Calculated properties

Within MACE-MPA-0+D3(BJ) (machine-learned potential), Br₆K₂Se [Fm3̄m] (-2% strain applied along the [110] axis) is found to have a cell volume per atom of 32 A^3/atom. As measured, unstrained Br6K2Se (Fm-3m) has a volume of 30.91 Å³/atom (diffraction).

Within SCAN, B2 CeMg [Pm-3m] (remark: doubtful) is found to have a cell volume per atom of 29 A^3/atom. In the lab, it shows a volume of 29.61 Å³/atom (diffraction).

Within DFT-PBE, AlB₂InSb₄ [P4̄m2] (ε_biax = -2% in the (110) plane) is found to have a (110) out-of-plane strain of 1.900 %.

A sheet of BiInSe3 (+3.6% uniaxial strain in its plane, at right angles to a shortest lattice vector, other dimensions held) was studied in HSE06@PBE, where its calculated direct gap Eg,dir equals 1.220 eV.